Calculated properties

Ta$_3$NbPt$_{12}$ (space group Fmm2) by r2SCAN meta-GGA => crystal density 19.80 g/cc, average nearest-neighbour interatomic distance 2.776 angstrom, lattice parameter a 9.170 angstrom, b lattice parameter 11.14 angstrom, c lattice constant 9.781 angstrom, average distance between Ta and its 12 nearest neighbours 2.801 angstrom
Zr$_8$In$_4$Al$_3$Ga (space group I4/mmm) by r2SCAN meta-GGA => crystal density 6.781 g/cc, average nearest-neighbour interatomic distance 2.979 angstrom, lattice parameter a 6.147 angstrom, c lattice constant 17.37 angstrom, average distance between Al and its 12 nearest neighbours 2.992 angstrom, average distance between Ga and its 12 nearest neighbours 2.989 angstrom
Co2NiPtB4 (space group Cm) by r2SCAN meta-GGA => crystal density 10.11 g/cc, average nearest-neighbour interatomic distance 1.949 angstrom, lattice parameter a 7.346 angstrom, b lattice parameter 3.046 angstrom, c lattice constant 6.090 angstrom, β angle of the conventional unit cell 90.16 deg
SnCdBr2I2 (space group C2/m) by r²SCAN+rVV10 => crystal density 5.082 g/cc, average nearest-neighbour interatomic distance 2.911 angstrom, average distance between Sn and its 6 nearest neighbours 3.053 angstrom
Rh$_8$AlGa$_7$ (space group R3) by r2SCAN meta-GGA => crystal density 9.938 g/cc, average nearest-neighbour interatomic distance 2.515 angstrom, lattice parameter a 6.816 angstrom, c lattice constant 16.68 angstrom, average distance between Al and its 13 nearest neighbours 2.759 angstrom, average distance between Ga and its 13 nearest neighbours 2.768 angstrom
Ba$_2$BiSbO$_6$ (space group R$\bar{3}$) by HSE06 hybrid DFT => crystal density 7.451 g/cc, average nearest-neighbour interatomic distance 2.180 angstrom, lattice parameter a 6.068 angstrom, c lattice constant 14.71 angstrom, average distance between Bi and its 6 nearest neighbours 2.317 angstrom, average distance between Sb and its 6 nearest neighbours 1.999 angstrom [expt.: a = 6.057, c = 14.781 Å (diffraction)]
Zn2ZrTi2SnO10 (space group Cm) by HSE06 hybrid DFT => crystal density 5.015 g/cc, average nearest-neighbour interatomic distance 1.931 angstrom, lattice parameter a 10.05 angstrom, b lattice parameter 3.820 angstrom, c lattice constant 10.30 angstrom, β angle of the conventional unit cell 92.15 deg
K$_4$IBrCl$_2$F$_4$ (space group Amm2) by HSE06 hybrid DFT => crystal density 2.794 g/cc, average nearest-neighbour interatomic distance 2.442 angstrom, lattice parameter a 5.413 angstrom, b lattice parameter 5.419 angstrom, c lattice constant 20.67 angstrom, average distance between Br and its 2 nearest neighbours 2.237 angstrom
InGa3Sb4Se4Te8 (space group Pm) by rev-vdW-DF2 => crystal density 6.184 g/cc, average nearest-neighbour interatomic distance 2.804 angstrom, lattice parameter a 7.341 angstrom, b lattice parameter 4.114 angstrom, c lattice constant 19.44 angstrom, β angle of the conventional unit cell 100.7 deg
BeCd$_3$Te$_4$ (space group P$\bar{4}$3m) by HSE06 hybrid DFT => crystal density 5.628 g/cc, average nearest-neighbour interatomic distance 2.616 angstrom, lattice parameter a 6.323 angstrom, ⟨d$_{NN}$⟩ for Te 2.487 angstrom
RuPd$_3$Si$_3$Ge (space group Pm) by r2SCAN meta-GGA => crystal density 8.152 g/cc, average nearest-neighbour interatomic distance 2.430 angstrom, lattice parameter a 5.698 angstrom, b lattice parameter 3.237 angstrom, c lattice constant 6.375 angstrom, β angle of the conventional unit cell 90.06 deg
Ba$_3$PbTi$_2$Nb$_2$O$_{12}$ (space group I4mm) by r2SCAN meta-GGA => crystal density 6.870 g/cc, average nearest-neighbour interatomic distance 2.167 angstrom, lattice parameter a 5.718 angstrom, c lattice constant 16.16 angstrom, average distance between Pb and its 12 nearest neighbours 2.864 angstrom, average distance between Ba and its 12 nearest neighbours 2.860 angstrom
AlMg2SbO6 (space group R3) by DFT (PBEsol) => crystal density 4.829 g/cc, average nearest-neighbour interatomic distance 1.949 angstrom, lattice parameter a 5.089 angstrom, c lattice constant 13.49 angstrom, average distance between Mg and its 3 nearest neighbours 2.025 angstrom
Ti$_6$Ag$_3$Au$_5$ (space group Amm2) by DFT (PBEsol) => crystal density 11.53 g/cc, average nearest-neighbour interatomic distance 2.743 angstrom, lattice parameter a 4.712 angstrom, b lattice parameter 4.712 angstrom, c lattice constant 20.70 angstrom, average distance between Au and its 10 nearest neighbours 2.812 angstrom
La2Pd4Pt2Ga (space group C2/m) by r2SCAN meta-GGA => crystal density 11.25 g/cc, average nearest-neighbour interatomic distance 2.634 angstrom, lattice parameter a 9.861 angstrom, b lattice parameter 5.748 angstrom, c lattice constant 6.248 angstrom, β angle of the conventional unit cell 104.2 deg
V3Cr3W2 (space group R-3m) by r2SCAN meta-GGA => crystal density 10.61 g/cc, average nearest-neighbour interatomic distance 2.569 angstrom, lattice parameter a 8.371 angstrom, c lattice constant 5.236 angstrom, average distance between W and its 8 nearest neighbours 2.581 angstrom, average distance between Cr and its 8 nearest neighbours 2.581 angstrom
Zr$_8$Ga$_4$BC$_3$ (space group R$\bar{3}$m) by r2SCAN meta-GGA => crystal density 6.397 g/cc, average nearest-neighbour interatomic distance 2.476 angstrom, lattice parameter a 6.707 angstrom, c lattice constant 21.10 angstrom, average distance between C and its 6 nearest neighbours 2.316 angstrom, average distance between B and its 6 nearest neighbours 2.348 angstrom
Ti$_2$TaVN$_2$ (space group P4mm) by r2SCAN meta-GGA => crystal density 8.247 g/cc, average nearest-neighbour interatomic distance 2.014 angstrom, ⟨d$_{NN}$⟩ for V 1.926 angstrom, ⟨d$_{NN}$⟩ for Ta 2.093 angstrom
Zr$_2$Ni$_2$InSb (space group I$\bar{4}$2d) by HSE06 hybrid DFT => crystal density 7.877 g/cc, average nearest-neighbour interatomic distance 2.623 angstrom, lattice parameter a 6.088 angstrom, c lattice constant 12.20 angstrom, average distance between Zr and its 4 nearest neighbours 2.639 angstrom
PdPt$_5$CoAl$_2$ (space group Fmm2) by r2SCAN meta-GGA => crystal density 15.34 g/cc, average nearest-neighbour interatomic distance 2.585 angstrom, lattice parameter a 3.950 angstrom, b lattice parameter 11.85 angstrom, c lattice constant 11.05 angstrom, average distance between Pd and its 12 nearest neighbours 2.757 angstrom
Mg$_4$Pb$_4$Te$_3$SSe$_4$ (space group P1) by HSE06 hybrid DFT => crystal density 6.479 g/cc, average nearest-neighbour interatomic distance 2.829 angstrom, lattice parameter a 7.409 angstrom, b lattice parameter 8.359 angstrom, c lattice constant 8.376 angstrom, average distance between S and its 6 nearest neighbours 2.895 angstrom
LaScCuNi$_3$ (space group P3m1) by r2SCAN meta-GGA => crystal density 6.858 g/cc, average nearest-neighbour interatomic distance 2.539 angstrom, lattice parameter a 4.065 angstrom, c lattice constant 7.168 angstrom, average distance between Cu and its 7 nearest neighbours 2.623 angstrom, average distance between Ni and its 7 nearest neighbours 2.598 angstrom
TaTiRh$_2$Cu$_8$ (space group P$\bar{4}$m2) by r2SCAN meta-GGA => crystal density 10.38 g/cc, average nearest-neighbour interatomic distance 2.495 angstrom, average distance between Ta and its 16 nearest neighbours 2.810 angstrom, average distance between Ti and its 16 nearest neighbours 2.815 angstrom
BaSrPt$_2$Al$_{12}$ (space group I4/mmm) by r2SCAN meta-GGA => crystal density 4.807 g/cc, average nearest-neighbour interatomic distance 2.687 angstrom, lattice parameter a 6.171 angstrom, c lattice constant 17.03 angstrom, average distance between Ba and its 16 nearest neighbours 3.485 angstrom, average distance between Sr and its 16 nearest neighbours 3.483 angstrom
In2Se2S3 (space group C2/m) by r²SCAN+D3(BJ) => crystal density 4.569 g/cc, average nearest-neighbour interatomic distance 2.520 angstrom, lattice parameter a 12.38 angstrom, b lattice parameter 3.790 angstrom, c lattice constant 9.002 angstrom, β angle of the conventional unit cell 123.7 deg
CuNi$_3$Al$_6$ (space group Amm2) by r2SCAN meta-GGA => crystal density 5.243 g/cc, average nearest-neighbour interatomic distance 2.469 angstrom, lattice parameter a 4.221 angstrom, b lattice parameter 4.224 angstrom, c lattice constant 14.26 angstrom, average distance between Ni and its 8 nearest neighbours 2.508 angstrom
TiWCo$_6$Al$_4$ (space group Pmmm) by r2SCAN meta-GGA => crystal density 7.912 g/cc, average nearest-neighbour interatomic distance 2.492 angstrom, lattice parameter a 2.887 angstrom, b lattice parameter 4.115 angstrom, c lattice constant 12.25 angstrom, average distance between Co and its 8 nearest neighbours 2.507 angstrom
CaMg2AsP (space group Cmmm) by HSE06 hybrid DFT => crystal density 2.904 g/cc, average nearest-neighbour interatomic distance 2.738 angstrom, lattice parameter a 5.830 angstrom, b lattice parameter 13.09 angstrom, c lattice constant 5.835 angstrom, average distance between Ca and its 8 nearest neighbours 3.367 angstrom
In$_2$GaSb$_3$ (space group C2/m) by r2SCAN meta-GGA => crystal density 6.886 g/cc, average nearest-neighbour interatomic distance 2.940 angstrom, average distance between Sb and its 6 nearest neighbours 2.992 angstrom
Ti$_6$Nb$_3$Fe$_2$Co (space group Cmmm) by DFT (PBEsol) => crystal density 6.914 g/cc, average nearest-neighbour interatomic distance 2.610 angstrom, lattice parameter a 4.207 angstrom, b lattice parameter 12.55 angstrom, c lattice constant 6.699 angstrom, average distance between Co and its 8 nearest neighbours 2.553 angstrom
Cs$_2$AgCoI$_4$Cl$_2$ (space group C2/m) by HSE06 hybrid DFT => crystal density 4.396 g/cc, average nearest-neighbour interatomic distance 2.724 angstrom, lattice parameter a 13.78 angstrom, b lattice parameter 7.909 angstrom, c lattice constant 7.104 angstrom, β angle of the conventional unit cell 99.46 deg
HfZrTi$_2$Cu$_4$Si$_8$ (space group I4mm) by r2SCAN meta-GGA => crystal density 6.076 g/cc, average nearest-neighbour interatomic distance 2.504 angstrom, lattice parameter a 5.127 angstrom, c lattice constant 17.55 angstrom, average distance between Zr and its 12 nearest neighbours 2.859 angstrom, average distance between Hf and its 12 nearest neighbours 2.856 angstrom